According to DFT-PBEsol, Cs₂MgGe₃Se₈ [P2₁2₁2₁] has a calculated VBM–CBM gap of 1.47 eV. In the lab, it shows a band gap of 2.04 eV (orthorhombic).
At the G0W0 from HSE06 level, cubic perovskite BaZrO₃ (single point on the r2SCAN geometry) shows a calculated VBM–CBM gap of 5.55 eV. Measurements on it find a band gap of 5.1 eV (powder, UV-vis diffuse reflectance).
According to HSEsol, rock-salt LuN has a calculated VBM–CBM gap of 0.72 eV. When it is measured, the band gap is 1.55 eV (rock-salt).
According to DFT-HSE06, cubic Y₂O₃ has a calculated VBM–CBM gap of 5.67 eV. In the lab, it shows a band gap of 5.6 eV (approximate).
According to r2SCAN0, calciotantite (CaTa₄O₁₁) (single point on the r2SCAN geometry) has a calculated VBM–CBM gap of 6.21 eV. In experiments on it, the band gap is 4.4 eV (powder).
At the G0W0 from r2SCAN level, 1T-ZrSe₂ [P3̄m1] (geometry: r2SCAN-rVV10) shows a calculated VBM–CBM gap of 1.23 eV. Experiment gives it an optical gap of 1.2 eV (nominal composition, actually Se-deficient, optical measurements).
According to PBE0, EuCdGeS₄ [Ama2] (single point on the r2SCAN geometry) has a calculated VBM–CBM gap of 2.85 eV. Experiment gives it a band gap of 2.5 eV.
According to DFT-r2SCAN, CdSc₂S₄ [Fd3̄m] has a calculated VBM–CBM gap of 1.36 eV. Experimentally, it has an optical gap of 2.3 eV (spinel, optical absorption).